Compound	Space group	System	experiment	Method	Atomic volume [A^3/atom]
Ag4CuAu3Bi4	I-42m	-	-	MACE-MPA-0 (machine-learned potential)	22.8
Cu2PbTe3	Imm2	-	-	DFT-HSE06	29.9
AgGa2S3I	Cm	-	-	DFT-r2SCAN	24.8
RhPdZnAl	#99	under 6 GPa	-	rSCAN	13.2
Rb3YI6	R-3	-	-	DFT-r2SCAN	51.4
BaAgBSe3	#12	under 6 GPa	-	DFT-PBEsol	21.6
ordered Co2Hf0.5Zr0.5Si2	#65	-	-	DFT (LDA)	12.8
ordered Mg0.75Hg0.25O	#47	-	-	BLYP+D3	11.2
YZrZn2	#38	-	-	DFT-HSE06	21.2
cristobalite-type aluminum orthophosphate	#82	uniaxial [100] strain of +0.75%	unstrained AlPO4 (P3121): volume = 12.89 Å³/atom (diffraction)	DFT (LDA)	13.8
TiCrRu5Ir	#38	under 16 GPa	-	optB88-vdW	13.3
Ti2S3 (titanium sesquisulfide)	#12	-	-	DFT-PBEsol	16.6
alpha′-Ag3In	#221	-	volume = 17.79 Å³/atom (diffraction)	SG4	17.7
NiZnSi	#74	-	-	PET-OMat-S (machine-learned potential)	14.3
Zn2PtAg	#123	-	-	PET-MAD-S 1.6 (machine-learned potential)	15.0
sphalerite zinc telluride	-	uniaxial [110] strain of +1.2%	unstrained ZnTe (F-43m): volume = 28.08 Å³/atom (diffraction)	Stillinger-Weber (force field)	28.5
Mg2Ge2AsP3	C2	-	-	DFT-PBEsol	22.6
LiSePS	#6	-	-	DFT-r2SCAN	19.5
ScAgSn	#38	-	ScAgSn (P-62m): volume = 20.94 Å³/atom (293 K, diffraction)	SOGGA	20.1
Nb2W4Mo3	#164	-	-	r2SCAN+SOC	16.2
CaRuO4F	C2/m	-	-	HISS	17.0
HfNb3CN3	Pm-3m	-	-	r2SCAN-L	11.1
SrSeO4 (strontium selenate)	#88	-0.75% isotropic strain within the (001) plane	unstrained SrSeO4 (P21/c): volume = 14.52 Å³/atom (diffraction)	vdW-DF-cx	14.0
CuAlTe2	I-42d	-	-	PET-MAD-S 1.6 (machine-learned potential)	27.4